Calculated properties

Crystal & Space group & Case & expt. & Theory & Remark & Result \\
\hline
tetragonal Fr2CaH4 (francium calcium hydride) & I4/mmm, tetragonal & - & - & GGA-PBEsol & - & c13 6.73 GPa; c33 31.48 GPa; c44 7.08 GPa; Voigt-Reuss-Hill Poisson ratio ν_VRH 0.230; longitudinal acoustic velocity (polycrystalline average) 2.488 km/s; polycrystalline transverse sound velocity 1.474 km/s \\
MgTe & F-43m & +6.75% shear strain between [001] and [110] & - & PET-OMat-S (machine-learned potential) & - & strain energy per atom 7.717 meV/atom; τ_shear 1.151 GPa \\
Sc4Zn3CdSn4 & Imm2 & - & - & DFT-LDA & - & near-Fermi-level density of states (DOS, window half-width ≈ 0.4 eV) 0.454 states/eV per atom \\
TiSiO4 & Cmmm & at 20 GPa & - & PBE0 & - & calculated min. direct gap 3.483 eV \\
Ta2PtTi3 & R-3m & - & - & PET-OMat-S (machine-learned potential) & - & isotropic shear modulus μ (Hill approximation) 69.56 GPa; Hill-averaged Young's modulus 181.3 GPa; c11 221.1 GPa; c12 69.88 GPa; c13 147.8 GPa; c33 276.6 GPa \\
trigonal Pb3Zn3Se5Te & P3m1, trigonal & lattice fixed to that of Zn3Hg3Se5Te & - & r²SCAN & - & frequency of the lowest Γ-point optical mode (negative values denote imaginary frequencies) -44.73 cm-1 \\
tetragonal ordered Rb0.5K0.5CaAs & P4mm, tetragonal & - & - & GGA-PBEsol & - & c13 16.59 GPa; c33 37.62 GPa; c44 5.55 GPa; Voigt-Reuss-Hill Poisson ratio ν_VRH 0.301; longitudinal acoustic velocity (polycrystalline average) 3.552 km/s; polycrystalline transverse sound velocity 1.896 km/s \\
trigonal PbAg2S2 (lead silver sulfide) & P-3m1, trigonal & - & - & M08-SO & - & calculated min. direct gap 3.020 eV \\
VCo3Al2 & P4/mmm & - & - & DFT-LDA & - & net magnetization 0.3 μ_B/atom \\
ScTiRe4 & F-43m & - & - & optB88-vdW & - & calculated bandgap 0.0 eV \\
monoclinic CaZnP (calcium zinc phosphide) & C2/m, monoclinic & [010] axis strained uniaxially by +1% & - & HSE & - & cell parameter a 9.820 angstrom; lattice parameter b 4.114 angstrom; c-axis length 6.504 angstrom; calculated density 3.511 g/cm³; mean nearest-neighbour distance 2.625 angstrom; shortest Ca–neighbor distance in the first coordination shell 2.873 angstrom \\
tetragonal intermetallic Zr6WPt & I4/mmm, tetragonal & at 4.5 GPa & - & r²SCAN & - & cell parameter a 4.667 angstrom; c-axis length 14.70 angstrom; calculated density 9.611 g/cm³; mean nearest-neighbour distance 2.898 angstrom; shortest Pt–neighbor distance in the first coordination shell 2.853 angstrom; maximum first-shell Pt–neighbour separation r_max 2.853 angstrom \\
rhombohedral PbBi2S4 (lead bismuth sulfide) & R-3m, rhombohedral & lattice fixed to that of CaBi2S4 & - & M05 & - & calculated bandgap 2.1 eV \\
L12 PtNi3 & Pm-3m & +1.5% biaxial strain in the (001) plane, other dimensions held & unstrained PtNi3 (Cu3Au type, Pm-3m): saturation moment per atom 0.415 μB (0 K, ordered state) & r2SCAN+rVV10 & - & net magnetization 0.7 μ_B/atom \\
orthorhombic ordered Ga0.25Al0.75Sb0.75As0.25 & Pmm2, orthorhombic & - & - & BEEF-vdW & without LO-TO splitting & highest Γ-point phonon frequency 330 cm-1 \\
tetragonal SnHgCuNaSe4 & I-4, tetragonal & -1.2% (110) biaxial strain & - & SevenNet-0 (machine-learned potential) & - & frequency of the lowest Γ-point optical mode (negative values denote imaginary frequencies) 26.08 cm-1 \\
orthorhombic NiSi2P3 & Imm2, orthorhombic & - & - & MACE-MPA-0 (machine-learned potential) & without LO-TO splitting & highest Γ-point phonon frequency 391 cm-1 \\
rhombohedral LaCaSbTe & R3m, rhombohedral & - & - & MVS & - & calculated min. direct gap 1.565 eV \\
monoclinic ScInTe3 (scandium indium telluride) & P2_1/m, monoclinic & - & - & PET-MAD-S 1.6+D3(BJ) (machine-learned potential) & - & isotropic shear modulus μ (Hill approximation) 13.34 GPa; Hill-averaged Young's modulus 34.52 GPa; Voigt-Reuss-Hill Poisson ratio ν_VRH 0.293; longitudinal acoustic velocity (polycrystalline average) 2.903 km/s; polycrystalline transverse sound velocity 1.570 km/s; θD from the mean sound velocity 162.2 K \\
hexagonal InTi4C2P & P-6m2, hexagonal & - & - & GGA-PBEsol & - & bulk modulus B0 159 GPa \\
TiNi martensite & - & [100] axis strained uniaxially by -2% & TiNi (P21/m): a = 2.898, b = 4.108, c = 4.646 Å (on the paper's own axes); unstrained TiNi (martensite, P21/m): density 6.45 g/cm³ & GGA-PBEsol & - & cell parameter a 2.827 angstrom; lattice parameter b 4.006 angstrom; c-axis length 4.888 angstrom; calculated density 6.707 g/cm³; mean nearest-neighbour distance 2.509 angstrom; shortest Ni–neighbor distance in the first coordination shell 2.509 angstrom \\
orthorhombic Ga2InIr3Fe3Ti3 & Imm2, orthorhombic & - & - & GGA-PBEsol & - & longitudinal acoustic velocity (polycrystalline average) 5.627 km/s; polycrystalline transverse sound velocity 3.025 km/s; θD from the mean sound velocity 422.1 K \\
monoclinic ordered Cd0.75Zn0.25Se0.75Te0.25 & Cm, monoclinic & [100] axis strained uniaxially by +1.5% & - & r²SCAN & without LO-TO splitting & highest Γ-point phonon frequency 190 cm-1 \\
orthorhombic ReWTeSe3 & Pmn2_1, orthorhombic & - & - & vdW-DF3-opt1 & - & atomic volume 21 Å³/atom \\